Calculated properties

ordered InTe$_{0.5}$Se$_{0.5}$ in R3m
functional: PBE+D3(BJ)
lattice constant a: 4.185 Å
lattice constant c: 25.41 Å
density: 5.640 g/cm³
mean distance to the nearest neighbour: 2.756 Å

ordered W$_{0.5}$Mo$_{0.5}$Si$_2$ in P2, biaxially strained by +1.5% in the (100) plane
functional: PBEsol
lattice constant a: 4.547 Å
lattice constant b: 6.689 Å
lattice constant c: 8.057 Å
density: 7.970 g/cm³
mean distance to the nearest neighbour: 2.583 Å
shortest distance from W to its first shell of neighbours: 2.597 Å

thortveitite-type Y$_2$Si$_2$O$_7$, uniaxial strain ∥ [001]: -0.8%
functional: PBE
lattice constant a: 6.927 Å
lattice constant b: 9.094 Å
lattice constant c: 4.743 Å
density: 3.930 g/cm³
mean distance to the nearest neighbour: 1.755 Å
shortest distance from O to its first shell of neighbours: 1.638 Å
experiment: Y2Si2O7 (C2/m): a = 6.873, b = 8.97, c = 4.718 Å (298 K, on the paper's own axes); unstrained Y2Si2O7 (keiviite, monoclinic, thortveitite group, C2/m): density = 4.05 g/cm³

ScTlS$_2$ (scandium thallium sulfide) in P6$_3$/mmc
functional: PBE
lattice constant a: 3.805 Å
lattice constant c: 15.01 Å
density: 5.531 g/cm³
mean distance to the nearest neighbour: 2.762 Å
shortest distance from Tl to its first shell of neighbours: 3.207 Å
longest distance from Tl to its first shell of neighbours: 3.207 Å
experiment: a = 3.761, c = 14.942 Å (powder)